Simulation summary

- α-quartz SiO2 in P3221: GGA-PBEsol (remark: without LO-TO splitting) highest phonon wavenumber at q = 0 (without LO–TO splitting) 1139 cm-1; vs measured: highest zone-centre phonon = 1157 cm⁻¹ (1.5 K, infrared reflectivity fit)
- VZrF$_6$ in Fm-3m, #225: r²SCAN volume per atom 16.9 Å3/atom; vs measured: volume = 16.74 Å³/atom (diffraction)